DFT results

Formula & Space group & System & Method & Remark & Result & experiment \\
\hline
ordered HgSe$_{0.8}$Te$_{0.2}$ & I-4m2 & ε_[001] = +1%, uniaxial & MACE-MPA-0 (machine-learned potential) & - & ΔE vs. the undeformed cell 0.191 meV per atom; stress along the uniaxial loading direction (positive for tension) 0.193 GPa & - \\
Na$_{6}$PtV$_{2}$F$_{18}$ & P1 & - & PBE+U & - & maximum spin magnetic moment on a single atom 0.980 μ_B & - \\
LiCaCuAl & F-43m & - & WC & - & density of states N(E) averaged over approximately E$_{F}$ ± 0.2 eV 0.610 states/eV per atom; average band velocity magnitude at E$_{F}$ 4.136 10⁵ m/s & - \\
hcp Re & P6$_{3}$/mmc & - & vdW-DF-C09 & - & density of states N(E) averaged over approximately E$_{F}$ ± 0.2 eV 0.845 states/eV per atom; average band velocity magnitude at E$_{F}$ 5.628 10⁵ m/s; intraband plasma frequency ω$_{p}$ (isotropic average) 7.858 eV; unscreened plasma energy in the basal plane 7.235 eV; ω$_{p}$ ∥ c 8.976 eV; bulk resistivity × MFP, directional mean 5.734 10⁻¹⁶ Ω m² & - \\
Cu$_{2}$InAlTe$_{4}$ & I-4 & - & r2SCAN+rVV10 & doubtful & conduction-band effective mass 0.11 mₑ & - \\
TiNiGe$_{2}$ & Pmn2$_{1}$ & under biaxial strain of -2.25% in the (001) plane & DFT (PBEsol) & - & density of states N(E) averaged over approximately E$_{F}$ ± 0.2 eV 0.414 states/eV per atom; ΔE vs. the undeformed cell 12.62 meV per atom; mean in-plane stress σ$_{∥}$ (positive = tensile) -6.426 GPa & - \\
Ga$_{2}$AlAs$_{3}$ & P3m1 & - & PET-OMat-S (machine-learned potential) & - & bulk modulus B 62 GPa & - \\
InGaSe$_{2}$Te & R3m & under an applied pressure of 2 GPa & PBE+D3(BJ) & - & volume 23.5 Å3/atom & - \\
In$_{3}$Al$_{2}$GaN$_{3}$As$_{3}$ & Cm & - & DFT (PBE) & - & volume 19.9 Å3/atom & - \\
Hf2SnGeO8 & Immm & +1% biaxial strain in the (100) plane & DFT (PBEsol) & - & volume 11.8 Å3/atom & - \\
Sr$_{2}$HfPbO$_{6}$ & P4/mmm & under an applied pressure of 6 GPa & PET-OMat-S (machine-learned potential) & - & bulk modulus B 163 GPa & - \\
TaWMoN$_{3}$ & P3m1 & - & PET-MAD-S 1.6 (machine-learned potential) & - & shear modulus (VRH average) 103.1 GPa; Young's modulus (Voigt–Reuss–Hill average) 276.1 GPa; C$_{11}$ 479.3 GPa; C$_{12}$ 184.2 GPa; C$_{13}$ 173.6 GPa; C$_{33}$ 557.5 GPa & - \\
NaK3S2 & Fd-3m & on the lattice of NaAg3S2 & DFT-LDA & - & lowest optical phonon frequency at Γ (imaginary shown as negative) 37.78 1/cm; optical birefringence (extraordinary minus ordinary) 0.000 & - \\
Fe$_{5}$Pt$_{2}$Ni$_{4}$Ag & Pmm2 & [010], [001] shear strain component = +2.25% & DFT (PBEsol) & - & nearest-neighbor distance averaged over all atoms 2.529 angstrom; shortest Ni–neighbor distance in the first coordination shell 2.512 angstrom; maximum distance from Ni to its first-shell neighbors 2.637 angstrom & - \\
Zr$_{2}$SnGeO$_{8}$ & Cmm2 & - & MACE-MPA-0 (machine-learned potential) & without LO-TO splitting & highest optical phonon frequency at Γ 736 1/cm & - \\
Cs$_{2}$SnI$_{6}$ & Fm-3m & - & DFT (PBE) & - & volume 48.6 Å3/atom & volume = 43.67 Å³/atom (293 K, diffraction) \\